Computed values

- ZrTi2CuCd2 (space group I4/mmm), on the lattice of ZrTi2CuIn2: HSE06 total magnetic moment per atom 0.59 μB/atom
- monoclinic Zr4Te3Se (space group #5): HSE06 incompressibility 112 GPa
- orthorhombic Li2HgSiSe2Te2 (space group #42), [010]–[100] shear strain: +3.6%: PBEsol+D3(BJ) calculated smallest valence-to-conduction band gap at the same k-point 0.794 eV
- orthorhombic CaPdCu (space group #74): r2SCAN+rVV10+SOC E_f -0.47 eV per atom
- CsNaPH (space group P3m1), at 2 GPa: DD-r2SCANH calculated VBM–CBM gap 2.97 eV
- monoclinic ZrSe3 (zirconium triselenide) (space group #11), +2% strain applied along the [010] axis: r2SCAN+D3(BJ) calculated VBM–CBM gap 0.76 eV; vs observed: unstrained ZrSe3 (ZrSe3 type, P21/m): optical gap = 1.25 eV
- tetragonal Zr2AuGa (space group #123): PBEsol resistivity ρ at 300 K 28.3 micro-ohm cm
- Sc4Al3N7 (space group R3m): vdW-DF3-opt2 calculated smallest valence-to-conduction band gap at the same k-point 1.365 eV
- tetragonal Ta5NbC4 (space group #83), pressure: 1.5 GPa: CHGNet 0.3.0 (machine-learned potential) average volume per atom 12.4 A^3/atom
- hexagonal TiPdSi (space group #187): PBEsol+DMFT maximum long-time d-shell magnetic moment in the paramagnetic phase 0.199 μB, maximum instantaneous local moment of a d shell 1.649 μB, mass enhancement m*/m 1.210
- scheelite-type silver pertechnetate: PET-OMat-S (machine-learned potential) average volume per atom 14.6 A^3/atom; vs observed: volume = 13.84 Å³/atom (100 K, diffraction)
- trigonal Ru3As2 (space group #164): SevenNet-0 (machine-learned potential) average volume per atom 15.7 A^3/atom
- monoclinic C2Cl4S2 (space group #14), pressure: 6 GPa: rVV10 frequency of the lowest Γ-point optical mode (negative values denote imaginary frequencies) 67.27 cm⁻¹
- AlPS4 (space group I-4), +1% biaxial strain in the (001) plane: r²SCAN average volume per atom 22.9 A^3/atom; vs observed: unstrained AlPS4 (P222): volume = 23.99 Å³/atom (diffraction)
- tetragonal CaCu2SiO4 (space group #121): HSE06 (remark: doubtful: it relaxed to a cell whose proportions differ from the given one's by over 8%) frequency of the lowest Γ-point optical mode (negative values denote imaginary frequencies) 67.09 cm⁻¹
- trigonal LaInGe (space group #156): PET-OMAD-S (machine-learned potential) (remark: without LO-TO splitting) ω_max(Γ) 190 cm⁻¹